Calculated properties

compound	symmetry	observed	method	mean atomic volume [Å^3/atom]
potassium copper gallium selenide (K2CuGa3Se6)	C2/c, #15	volume 26.18 Å³/atom (293 K, diffraction)	r2SCAN-L	26.4
MgCu2-type NdPt2	-	volume 18.98 Å³/atom (diffraction)	PBE0	19.3
BaCuSeF	P4/nmm	-	SCAN	20.3
CdSc2S4 thiospinel	-	-	r2SCAN meta-GGA	22.4
spinel Yb2CdS4	-	volume 24.24 Å³/atom (diffraction)	B3LYP	25.5
CrB-type yttrium monosilicide	Cmcm, #63	-	BEEF-vdW	21.6
intermetallic ScAg2	I4/mmm, #139	-	GGA-PBE	19.0
lithium tungstate (Li2WO4)	R-3, #148	volume 13.61 Å³/atom (diffraction)	RPBE	14.9